First-principles data

crystal; space group; system; expt.; theory; remark; result
In3Pt2; P-3m1, No. 164; -; -; PBE; -; ρ × λ parallel to the c axis 27.28 10⁻¹⁶ Ω m²
ordered Sn0.0625Si0.25Ge0.6875; Pm, No. 6; -; -; r2SCAN; -; volume per atom 22.7 Å3/atom
InLiO; P4/mmm; +0.5% biaxial strain in the (001) plane; -; PBEsol; -; relative change in the (001) interplanar spacing -0.101 %
FeAgOS; R3m, No. 160; -; -; PBE; -; magnetic moment 0.62 μB/atom
BiOBr; Pnma, No. 62; ε_biax = +2.25% in the (001) plane; -; r2SCAN+D4; -; m_h* (harmonic average over directions) 1.127 m₀
Ru4Ge3Si; R3; -; -; LAK; doubtful: it includes the strain energy of another functional's geometry; E_f -0.36 eV/atom
trigonal Te; -; +1.6% uniaxial deformation along [11-20]; -; r2SCAN+D3(BJ)-ATM; -; "elastic strain energy 0.425 meV/atom; applied uniaxial stress (σ > 0 for tension) 0.244 GPa"
Y2CoAg; P4/mmm; -; -; r2SCAN; doubtful: it includes the strain energy of another functional's geometry; E_f -0.24 eV/atom
cubic CdTe; F-43m, No. 216; ε_biax = +1% in the (111) plane; -; PBE; -; "elastic strain energy 1.260 meV/atom; mean in-plane stress (negative in compression) 0.649 GPa"
fcc Co; -; -; volume = 11.13 Å³/atom (diffraction); RPBE; -; volume per atom 11.2 Å3/atom
Si6Ge3CSn2; Cm, No. 8; -2.25% (001) biaxial strain, out-of-plane dimension fixed; -; PET-MAD-S 1.6 (machine-learned potential); -; "elastic strain energy 13.16 meV/atom; mean in-plane stress (negative in compression) -4.660 GPa"
LaMg2Te3F; P-6m2, No. 187; ε_biax = +2.4% in the (0001) plane; -; PBE0@PBE; -; computed band gap 3.19 eV
Hg2CdTe3; C2; +2.4% biaxial strain in the (001) plane, other dimensions held; -; PBE; -; "mean distance to the closest neighbouring atom 2.748 angstrom; shortest Hg–X distance (X in the first shell) 2.723 angstrom; distance from mercury to the furthest atom in its first coordination sphere 2.728 angstrom"
Cd2AsCl; R-3m, No. 166; -; -; PET-OMat-S (machine-learned potential); -; volume per atom 24.7 Å3/atom
Ba2TiVS6; P-3m1; +1.5% biaxial strain in the (11-20) plane, other dimensions held; -; PBEsol; doubtful; DOS within ~0.2 eV of E_F 0.305 states/eV per atom
hcp Pt; -; -; Pt (fcc, Fm-3m): density = 21.4 g/cm³ (293 K); PBE; -; "a-axis length 2.760 angstrom; lattice parameter c 4.768 angstrom; calculated density 20.60 g/cm^3; mean distance to the closest neighbouring atom 2.760 angstrom"
MgZnO2; P3m1; P3m1 order with 25% unlike pairs; -; SevenNet-0 (machine-learned potential); -; E_f -2.07 eV/atom
CuH4BiO4; P2/m, No. 10; -; -; r2SCAN; doubtful; DOS within ~0.2 eV of E_F 0.127 states/eV per atom
SnTiS4; I-4, No. 82; -; -; r2SCAN; -; volume per atom 27.0 Å3/atom
L12 Ni3Cu; -; at p = 8 GPa; -; r2SCAN; -; volume per atom 10.3 Å3/atom
Al3Pt2; P-3m1, No. 164; at p = 12 GPa; -; PBE; -; "DOS within ~0.2 eV of E_F 0.167 states/eV per atom; isotropically averaged Drude plasma energy 5.566 eV; basal-plane Drude plasma energy ħω_p 6.077 eV; Drude plasma energy ħω_p along the c axis 4.367 eV; bulk resistivity × MFP, directional mean 16.52 10⁻¹⁶ Ω m²; bulk resistivity × MFP, basal plane 13.84 10⁻¹⁶ Ω m²"
Bi2Te2Se; R-3m, No. 166; ε_biax = -1.5% in the (0001) plane; unstrained Bi2Te2Se (ordered tetradymite, quintuple layers Te-Bi-Se-Bi-Te, R-3m): highest zone-centre phonon = 154.6 cm⁻¹ (single crystal, 10 K, Raman scattering); SevenNet-0+D3(BJ) (machine-learned potential); without LO-TO splitting; maximum zone-center phonon frequency (no LO-TO splitting) 149 cm⁻¹
GeSi3; P3m1; -1% biaxial strain in the (10-10) plane; -; Tersoff (force field); -; lowest q = 0 optical phonon frequency ν_opt (minus sign if imaginary) 141.6 cm⁻¹
SnW3S8; Imm2, No. 44; -; -; PBE+D3(BJ); -; "calculated density 6.846 g/cm^3; mean distance to the closest neighbouring atom 2.428 angstrom; a-axis length 3.233 angstrom; b 23.95 angstrom; lattice parameter c 5.807 angstrom; average nearest-neighbor distance at the 6-coordinate W site 2.428 angstrom"
CuAg6Co5; P3m1, No. 156; -; -; PBE; -; E_f 0.26 eV/atom
Ba3Si6N2O12; P-3, No. 147; -; -; r2SCAN; -; computed lowest direct band-gap energy E_dir 5.592 eV
Cu4CoSi3; P-31m, No. 162; -; -; PBE; -; highest spin magnetic moment among all atomic sites 0.000 Bohr magnetons
TiHf2O6; P-3m1, No. 164; -; -; r2SCAN; -; m_e* 2.24 m₀
B1 KI; -; -; KI (Fm-3m): highest zone-centre phonon = 101 cm⁻¹ (film, far-infrared transmission); PBEsol; without LO-TO splitting; maximum zone-center phonon frequency (no LO-TO splitting) 99 cm⁻¹
TaWS3Se; P3m1, No. 156; -; -; rVV10; -; DOS within ~0.4 eV of E_F 0.353 states/eV per atom
Mo2SSeTe2; P3m1; -0.75% biaxial strain in the (0001) plane; -; HSE06@PBE; -; computed lowest direct band-gap energy E_dir 1.084 eV
rock-salt YSb; -; at the lattice parameters of YBi; -; r2SCAN; -; "ν (Hill average) 0.216; v_L (polycrystal) 4.245 km s⁻¹; isotropic aggregate V_S 2.556 km s⁻¹; Debye temperature from elastic constants 266.2 K"